Calculations on GaInSb2 in C2/m with LDA+SOC yield a density of states within about 0.2 eV of the Fermi level of 0.423 states/eV per atom and a mean Fermi velocity of 9.235 10⁵ m/s.
Calculations on TiSi (titanium monosilicide) in Fm-3m, #225 with optB88-vdW yield a density of states within about 0.2 eV of the Fermi level of 0.283 states/eV per atom and a mean Fermi velocity of 3.517 10⁵ m/s.
With WC, we obtain for ordered AgGa1.5Al1.5 in P-4m2, #115 a density of states within about 0.2 eV of the Fermi level of 0.352 states/eV per atom.
With LDA, we obtain for LiZrNbAg in Pmm2, #25 a density of states within about 0.2 eV of the Fermi level of 0.874 states/eV per atom.
Calculations on Ni2In3 in P-3m1 with PBEsol yield a density of states within about 0.2 eV of the Fermi level of 0.339 states/eV per atom, a Drude plasma energy (mean over directions) of 5.183 eV, a Drude plasma energy (in the basal plane) of 5.549 eV, a Drude plasma energy (along c) of 4.359 eV, a resistivity times mean free path, ρλ (mean over directions) of 14.06 10⁻¹⁶ Ω m² and a resistivity times mean free path, ρλ (in the basal plane) of 12.49 10⁻¹⁶ Ω m².
With PBE, we obtain for a sheet of MoReS4 (+1.6% biaxial strain in its plane) a density of states within about 0.2 eV of the Fermi level of 0.589 states/eV per atom, an energy relative to the unstrained cell of 4.352 meV/atom and a mean in-plane stress, positive in tension of 1.123 N/m.
Calculations on Sr2MnFeO6 in P4/mmm with WC yield a density of states within about 0.2 eV of the Fermi level of 0.236 states/eV per atom, a spin polarisation near the Fermi level of 22.79 % and a largest spin moment on one atom of 2.737 μB.
Calculations on W6Mo in Fmmm (-1% biaxial strain in the (010) plane) with PBEsol yield a density of states within about 0.2 eV of the Fermi level of 0.489 states/eV per atom, an energy relative to the unstrained cell of 5.617 meV/atom and a mean in-plane stress, positive in tension of -5.772 GPa.
With PBEsol, we obtain for Ga4Sb3As in P-43m (on the lattice of Ga4Sb3P) (remark: doubtful) a density of states within about 0.2 eV of the Fermi level of 0.036 states/eV per atom.
With SCAN, we obtain for NbVW2 in P2/m, #10 (+2.4% uniaxial strain parallel to [010]) a density of states within about 0.2 eV of the Fermi level of 0.775 states/eV per atom and a mean Fermi velocity of 4.888 10⁵ m/s.
Calculations on SrRuO3 in I4/mcm (+1.5% uniaxial strain along [100]) with PBEsol yield a density of states within about 0.2 eV of the Fermi level of 0.552 states/eV per atom, a spin polarisation near the Fermi level of -20.18 %, a largest spin moment on one atom of 0.849 μB, an energy relative to the unstrained cell of 1.496 meV/atom and a uniaxial stress, positive in tension of 2.756 GPa. When SrRuO3 (Pnma) is measured, the ordered moment is 1.4 μB (for Ru, at a low temperature, by neutron diffraction, on a powder).
Calculations on ordered InAs0.5Sb0.5 in P-4m2, #115 with LDA (VWN) yield a density of states within about 0.2 eV of the Fermi level of 0.433 states/eV per atom.
With PBE+D3(BJ), we obtain for MoReSe4 in P-6m2, #187 (pressurized to 3 GPa) a density of states within about 0.2 eV of the Fermi level of 0.484 states/eV per atom.
With revPBE, we obtain for Fe2PdNiB2 in Fmm2, #42 (same cell size and shape as Fe2CoNiB2) a density of states within about 0.2 eV of the Fermi level of 0.698 states/eV per atom, a spin polarisation near the Fermi level of -20.01 % and a largest spin moment on one atom of 1.869 μB.
Calculations on ordered Hf0.5Zr1.5CN in Cm, #8 (-4.5% biaxial (001) strain at constant perpendicular cell length) with LDA (remark: doubtful: the k-mesh, or the interpolation on it, may be too coarse) yield a density of states within about 0.2 eV of the Fermi level of 0.239 states/eV per atom.
Calculations on Mg3Au in P63/mmc, #194 (+1.6% biaxial (0001) strain at constant perpendicular cell length) with optB88-vdW yield a density of states within about 0.2 eV of the Fermi level of 0.275 states/eV per atom, an energy relative to the unstrained cell of 4.754 meV/atom and a mean in-plane stress, positive in tension of 2.243 GPa.
With PBE, we obtain for CaMnBi2 in P4/nmm, #129 (shear strain of +4.5% between the [110] and [001] directions) (remark: not the ground state) a density of states within about 0.2 eV of the Fermi level of 0.643 states/eV per atom, a spin polarisation near the Fermi level of -12.47 %, a largest spin moment on one atom of 3.528 μB, an energy relative to the unstrained cell of 2.723 meV/atom and a shear stress of 0.737 GPa. Measurements on unstrained CaMnBi2 (P4/nmm) find an ordered moment of 3.68 μB (single crystal, for Mn, 50 K, single-crystal neutron diffraction).
Calculations on L12 ScPd3 in Pm-3m (on the lattice of LuPd3) with PBEsol yield a density of states within about 0.2 eV of the Fermi level of 0.670 states/eV per atom, a mean Fermi velocity of 3.627 10⁵ m/s, a shear modulus (Hill average) of 57.29 GPa, a Young's modulus (Hill average) of 149.1 GPa, an elastic constant C11 of 174.9 GPa and an elastic constant C12 of 99.85 GPa.
Calculations on MnAl in Pm-3m with PBE yield a density of states within about 0.2 eV of the Fermi level of 0.979 states/eV per atom, a mean Fermi velocity of 2.667 10⁵ m/s, a spin polarisation near the Fermi level of -81.96 % and a largest spin moment on one atom of 1.824 μB. In experiments on MnAl (τ, P4/mmm), the ordered moment is 1.94 μB (for Mn).
With LDA, we obtain for Ti3Ni2Al4 in C222, #21 a density of states within about 0.2 eV of the Fermi level of 0.850 states/eV per atom.
With LDA, we obtain for Co8GeN in P-42m, #111 a density of states within about 0.2 eV of the Fermi level of 1.083 states/eV per atom, a spin polarisation near the Fermi level of -40.15 % and a largest spin moment on one atom of 1.437 μB.
With PBE, we obtain for HfNb2VC4 in R3m, #160 ((0001) biaxial strain, ε = -1%) a density of states within about 0.2 eV of the Fermi level of 0.397 states/eV per atom, an energy relative to the unstrained cell of 3.989 meV/atom and a mean in-plane stress, positive in tension of -5.865 GPa.
Calculations on Ge3C in C2/m, #12 ((010) biaxial strain, ε = +1%) with LDA yield a density of states within about 0.2 eV of the Fermi level of 0.059 states/eV per atom.
Calculations on GaSn3 in Fm-3m with r2SCAN yield a density of states within about 0.2 eV of the Fermi level of 0.618 states/eV per atom.